{"formula": "β-NiAl", "case": "Hf substituting for Al (Hf_Al), 3.12% Hf", "xc": "rev-vdW-DF2", "density of electronic states g(E) within roughly 0.4 eV on either side of the Fermi level [states/eV per atom]": 0.427}
{"formula": "RhCu3Al6", "sg": "P3m1", "xc": "PET-MAD-S 1.6 (machine-learned potential)", "average volume per atom [Å³ per atom]": 15}
{"formula": "C14 TaCo2", "sg": "P6_3/mmc", "case": "Ga substituting for Co (Ga_Co) (site 2 of 2), 12.5% Ga", "xc": "DFT (r2SCAN)", "length of lattice vector a [Å]": 4.807, "unit-cell edge length c [Å]": 7.853, "avg. dopant–NN distance (6 neighbors) [Å]": 2.433, "ΔV_atom/V_atom [%]": 2.540}
{"formula": "Ba2SnBi2", "sg": "Cmc21", "xc": "HISS", "calculated min. direct gap [eV]": 0.681}
{"formula": "GaNbO4 (001) surface", "sg": "P2/c", "case": "4.9 Å film", "xc": "TM", "valence band maximum below the vacuum level [eV]": 7.0}
{"formula": "PtPd9Zn2", "sg": "P4/mmm", "case": "Ni substituting for Pd (Ni_Pd) (site 1 of 4), 1 in 36", "xc": "DFT (PBEsol)", "substitution energy E_sub [eV]": 0.2}
{"formula": "In3Ga2AlAs6", "sg": "Pm", "case": "Er substituting for Al (Er_Al), 1 in 4", "xc": "hybrid DFT (HSE06)", "calculated largest gap near EF [eV]": 1.121, "calculated energy of the lowest unoccupied state relative to the highest occupied state [eV]": 0.707, "total spin moment ms of the cell [μB]": 3, "largest on-site spin moment [μB]": 2.979}
{"formula": "alpha-Fe2O3 (11-20) surface", "case": "7.0 Å film", "xc": "DFT (PBEsol)", "density of electronic states g(E) within roughly 0.2 eV on either side of the Fermi level [states/eV per atom]": 0.756, "spin polarization P close to the Fermi level [%]": -59.90, "largest on-site spin moment [μB]": 2.351}
{"formula": "Ti4C3S", "sg": "P6_3/mmc", "case": "F substituting for C (F_C) (site 2 of 2), 16.7% F", "xc": "DFT (r2SCAN)", "length of lattice vector a [Å]": 3.126, "unit-cell edge length c [Å]": 22.23, "avg. dopant–NN distance (6 neighbors) [Å]": 2.480, "ΔV_atom/V_atom [%]": 4.154}
{"formula": "Sr2Cu4AlGe3", "sg": "P-4m2", "case": "neutral Cu vacancy (site 2 of 3), 30-atom cell", "xc": "hybrid DFT (HSE06)", "density of electronic states g(E) within roughly 0.4 eV on either side of the Fermi level [states/eV per atom]": 0.372}
{"formula": "fergusonite YTaO4", "sg": "C2/c", "case": "La substituting for Y (La_Y), 12.5% La", "lab value": "undoped YTaO4 (C2/c): band gap = 5.0 eV (transmittance)", "xc": "DFT (r2SCAN)", "calculated largest gap near EF [eV]": 4.656, "calculated energy of the lowest unoccupied state relative to the highest occupied state [eV]": 4.656}
{"formula": "RbLiSnF6", "sg": "P312", "case": "neutral interstitial H (H_i), 27-atom cell", "xc": "hybrid DFT (HSE06)", "calculated largest gap near EF [eV]": 4.178, "calculated energy of the lowest unoccupied state relative to the highest occupied state [eV]": 2.060, "total spin moment ms of the cell [μB]": 1}